Computed values

| compound | symmetry | case | observed | theory | remark | result |
|---|---|---|---|---|---|---|
| AgPdV₂ | C2/m, No. 12 | - | - | PBEsol | - | Debye temperature ΘD from the average sound velocity 412.0 K |
| CaC6 | P63/mmc | - | - | HSE06 | - | D(E) averaged from about 0.4 eV below to about 0.4 eV above EF 0.180 states/eV per atom; Voigt–Reuss–Hill shear modulus 103.9 GPa; Hill-averaged Young's modulus 256.6 GPa; stiffness matrix element C11 761.8 GPa; stiffness matrix element C12 95.50 GPa; stiffness matrix element C13 42.20 GPa |
| AsIn₆P₃Sb₂ | Pm, No. 6 | neutral In-site vacancy (site 4 of 6), 24 atoms per supercell | - | HSE06 | - | calculated E_gap (HOMO-LUMO) 0.000 eV; net spin magnetic moment per cell 1.001 μB; max. atomic spin moment ms 0.142 μB |
| Al₂NSc₆ | Fm3̄m, No. 225 | neutral Sc-site vacancy, relative to the pure elements, supercell of 36 atoms | - | optB88-vdW | doubtful: it includes the strain energy of another functional's geometry | ΔEf 1.89 eV |
| Ag₄Cu | I4/m, No. 87 | - | - | LDA | - | calculated band gap 0.00 eV |
| CaGeMg | Pnma, No. 62 | (100) slab, 11.1-Å-thick slab | - | MS-PBEl | - | calculated band gap 0.19 eV |
| Au₂Ca₃In₈Ir₂Sr | Cm, No. 8 | - | - | PET-OMat-S (machine-learned potential) | - | volume per atom 24.2 Å³/atom |
| IrO₆Ru₂ | P3̄m1, No. 164 | - | - | PBEsol | - | enthalpy of formation -0.78 eV atom⁻¹ |
| zirconium dioxide | - | slab model of the (110) surface, film thickness ~7 Å | - | PBEsol | - | VBM depth below vacuum 5.81 eV |
| Hf3Fe2Cu | P4/mmm | Pt substituting for Fe, 1 in 8 | - | PBEsol | doubtful: the cells may be in different spin or electronic states, so their differences needn't come from the stated change | D(E) averaged from about 0.4 eV below to about 0.4 eV above EF 0.716 states/eV per atom; spin polarization near the Fermi level 3.38 %; net spin magnetic moment per cell 0.154 μB; max. atomic spin moment ms 0.495 μB |
| α-tungsten(VI) oxide | P4/ncc, No. 130 | - | WO3 (P21/c): smallest direct gap = 3.5 eV (direct optical gap, photoelectrochemical) | HSE06 | doubtful: the cell's symmetry or starting geometry may have kept it from a lower structure | calculated direct band gap 1.699 eV |
| Sc5Si2Te | Fmmm | - | - | LDA | - | D(E) averaged from about 0.4 eV below to about 0.4 eV above EF 1.249 states/eV per atom |
| ScPd5As | P4/mmm | Si substituting for As, 1 in 4 | - | r2SCAN | - | D(E) averaged from about 0.4 eV below to about 0.4 eV above EF 0.216 states/eV per atom |
| AlCu₆Sn | P6̄m2, No. 187 | - | - | r2SCAN | doubtful | enthalpy of mixing ΔH_mix from the P63/mmc end members Cu₃Sn and Cu₃Al 24.36 meV/atom |
| Nb₃Te₄ | P6₃/m, No. 176 | Cl atom occupying a Te lattice site (6-fold site), 1 out of 16 | - | r2SCAN | - | unit-cell parameter a 10.82 angstrom; c lattice constant 3.634 angstrom; average distance from the dopant site to its 6 nearest neighbors 2.957 angstrom; per-atom volume change ΔV/V0 -0.574 % |
| zirconium tritelluride | - | neutral Zr-site vacancy in a sheet, supercell of 32 atoms, under tellurium-rich conditions | - | r2SCAN | - | ΔEf 1.49 eV |
| Mn₂Rh₃Sb | P3̄m1, No. 164 | (112̄0) slab, 8.7-Å-thick slab | - | PBEsol+DMFT | - | largest screened d-shell local moment in the paramagnetic phase 4.147 μB; max. instantaneous d moment 4.222 μB |
| Pd₄Pt₂Sc₇TaZn₂ | R3m, No. 160 | two solute atoms far from each other | - | PET-MAD-S 1.6 (machine-learned potential) | doubtful: the cells may differ in a second way, such as a distortion that only some of them made, so their differences needn't come from the stated change | pair interaction energy (negative = attractive) -0.027 eV |
| NbO₈TaY₂ | Cm, No. 8 | vanadium atom occupying a Ta lattice site, 1 out of 4 | - | HSE06 | - | calculated largest gap near EF 4.441 eV; calculated E_gap (HOMO-LUMO) 4.441 eV |
| Cs2Po5 | C2/m | (001) surface, 10.6 Å film | - | vdW-DF-C09 | - | E_vac − E_CBM 2.77 eV |
| BaHfSe₄Sr | Pm, No. 6 | - | - | r2SCAN | - | electron effective mass 0.64 m0 |
| Ti2CoGa3 | P63/mmc | (10-10) surface, 4.3 Å film | - | r2SCAN | - | magnetization M 0.55 μ_B/atom |
| In₂Zr | I4₁/amd, No. 141 | - | formation enthalpy = -114.6 kJ/mol (298 K, drop solution calorimetry in liquid aluminium) | PBEsol | - | enthalpy of formation -0.36 eV atom⁻¹ |
| AgGe₄Pt₃Y₂ | P4̄m2, No. 115 | neutral Pt on the Y site, relative to the pure elements, supercell of 30 atoms | - | rMS-RPBEl | doubtful: it includes the strain energy of another functional's geometry | ΔEf 4.10 eV |